Simulation summary

PBEsol predicts that a slab cut parallel to the (0001) plane of YbAl$_{2}$Ge$_{2}$ (≈14 Å thick, Al → In substitution at the outermost Al sites) has a mean nearest-neighbor separation of 2.624 angstrom, a vertical distance between the top and bottom atoms of 11.98 angstrom and a nearest-neighbor distance between a substituted site and the rest of the film of 2.568 angstrom.

HSE06 predicts that NaBTiO4 in I-4 has a unit-cell edge length a of 4.929 angstrom and a c of 7.300 angstrom.

vdW-DF2 predicts that ordered CaNbSn$_{0.25}$Ge$_{0.75}$ in Amm2 has a density of states within about 0.4 eV of the Fermi energy of 0.626 states/eV per atom.

HSE06 predicts that Sb-site Pb (Pb$_\text{Sb}$) in Sn$_{2}$Sb$_{2}$STe$_{4}$ in P-3m1 (sublattice concentration 1/8) has a calculated max. energy gap near E$_{F}$ of 0.272 eV and a calculated HOMO-LUMO energy gap ΔE$_{HL}$ of 0.000 eV.

r²SCAN predicts that Al-site Pb (Pb$_\text{Al}$) in Ti$_{2}$IrPtCu$_{2}$Al$_{2}$ in P-4m2 (sublattice concentration 1/8) has an energy of substitution of 2.24 eV.

rev-vdW-DF2 gives ordered Zr$_{0.5}$Ti$_{0.5}$PtSe$_{3}$Te in Cm a calculated energy band gap of 0.00 eV.

optB88-vdW gives the (101) surface of Zr2Co2Cu in P4/mbm (12.2 Å film) an electron work function of 3.30 eV.

r2SCAN+D3(BJ) gives a neutral O vacancy defect (Va$_\text{O}$) (next to 1 Ta) in Ta$_{2}$VO$_{6}$ in C2/m (36 atoms per supercell) a total magnetic moment per cell of 12 μ_B and a highest spin moment of any atom of 2.353 μ_B.

HSE06 predicts that RbPt2Se3 in R-3m has a calculated max. energy gap near E$_{F}$ of 1.724 eV and a calculated HOMO-LUMO energy gap ΔE$_{HL}$ of 1.724 eV.

r²SCAN gives O-site F (F$_\text{O}$) in a sheet of H$_{2}$P$_{2}$ZrO$_{6}$ (sublattice concentration 1/18) (remark: doubtful) an E$_{vac}$ − E$_{CBM}$ of 1.56 eV.

HSE06 predicts that Sn-site As (As$_\text{Sn}$) (site 3 of 4) in NiAuSn$_{6}$ in C2/m (sublattice concentration 1/24) has a density of states within about 0.4 eV of the Fermi energy of 0.392 states/eV per atom.

LDA predicts that CaO (0001) in P6$_{3}$/mmc (9.5 Å thin film) has a calculated direct band gap of 3.144 eV. Experiment gives bulk CaO (Fm-3m) a smallest direct gap of 7.08 eV (assigned to Γ though others put the least direct gap at X, at an unstated temperature).

r²SCAN gives CaAg$_{3}$In in I4mm a density of states within about 0.2 eV of the Fermi energy of 0.397 states/eV per atom.

PBEsol+DMFT predicts that ordered CoSbTe$_{0.75}$S$_{0.25}$ in P1 has a maximum PM-phase persistent d-shell moment of 0.127 μ_B, a max. instantaneous d moment of 1.345 μ_B and a mass enhancement m*/m of 1.257.

HSE06 gives neutral interstitial O (O$_\text{i}$) in NiCO$_{5}$ in P1 (35 atoms per supercell) a highest spin moment of any atom of 1.638 μ_B.

HSE06 predicts that a neutral Al-on-As antisite (Al$_\text{As}$) in ordered Ga$_{0.25}$Al$_{0.75}$P$_{0.5}$As$_{0.5}$ in P-4m2 (32 atoms per supercell) (remark: doubtful) has a total magnetic moment per cell of 0.000 μ_B.

HSE06 gives Co2ZrGe2 in Fmmm a mean atomic volume of 14.2 Å3/atom.

PBEsol predicts that CdZn$_{5}$Se$_{4}$TeS in P3 has a formation energy per atom of -0.61 eV atom⁻¹.

TM gives NbNiSi$_{2}$ (100) in P4/nmm (7.1 Å thin film) a calculated energy band gap of 0.00 eV.

r²SCAN predicts that a neutral Bi vacancy defect (Vac$_\text{Bi}$) (12-fold site) in YAuBi$_{2}$ in C2/m (32 atoms per supercell) has a mean outward relaxation of the nearest neighbours around the defect of -0.063 angstrom and a maximum host-atom displacement Δr$_{max}$ of 0.188 angstrom.

PBEsol gives Ga-site Zn (Zn$_\text{Ga}$) in Nb$_{3}$GaC$_{2}$ in P6$_{3}$/mmc (sublattice concentration 1/8) a density of states within about 0.4 eV of the Fermi energy of 0.310 states/eV per atom.

PBEsol predicts that the (110) surface of YAlSi in I41md (5.7 Å film) has a density of states within about 0.2 eV of the Fermi energy of 0.511 states/eV per atom.

PET-OMat-S+D3(BJ) (machine-learned potential) gives ordered Bi$_{2}$Mo$_{0.5}$W$_{0.5}$O$_{6}$ in Cm a highest phonon frequency at q = 0 for the cell used in the calculation of 822.6 cm⁻¹.

optB88-vdW gives TaWN (10-10) in P31m (18.0 Å thin film) (remark: doubtful: it includes the strain energy of another functional's geometry) an E$_{surf}$ of 2.72 J m-2.

LDA predicts that Sn-site Sb (Sb$_\text{Sn}$) in a sheet of SnO$_{2}$ (sublattice concentration 1/12) (remark: doubtful: the moment doesn't fit the electron count, so bands are partly filled on this k-mesh) has a total magnetic moment per cell of 0.500 μ_B and a highest spin moment of any atom of 0.077 μ_B.

r²SCAN predicts that In$_{4}$Al$_{4}$N$_{2}$AsP$_{5}$ in Imm2 has a mean atomic volume of 20.3 Å3/atom.

r²SCAN gives a neutral N vacancy (4-fold site) in Li3H3N2 in Pm (32-atom cell, from the pure elements) (remark: doubtful) an energy of formation of 3.30 eV.

PBEsol predicts that O-site H (H$_\text{O}$) (6-fold site) in BaMgO$_{2}$ in P4/nmm (sublattice concentration 1/16) (remark: doubtful: the cell isn't fully relaxed) has a total magnetic moment per cell of 0.102 μ_B and a highest spin moment of any atom of 0.004 μ_B.

LDA predicts that Hf substituting for Lu in NaLuRuH6 in F-43m (1 in 4) (remark: doubtful) has a total magnetic moment per cell of 0.203 μ_B and a highest spin moment of any atom of 0.025 μ_B.

optB88-vdW gives MoIr$_{3}$ (0001) in P6$_{3}$/mmc (4.4 Å thin film) an electron work function of 4.90 eV.

HSE06 gives Sr substituting for La (16-fold site) in La2Pd5Zn2 in P4/mmm (1 in 8) a density of states within about 0.4 eV of the Fermi energy of 0.350 states/eV per atom.

LDA gives In$_{5}$Sn$_{6}$ (110) in C2/m (10.8 Å thin film) (remark: doubtful: it includes the strain energy of another functional's geometry) an E$_{surf}$ of 0.50 J m-2.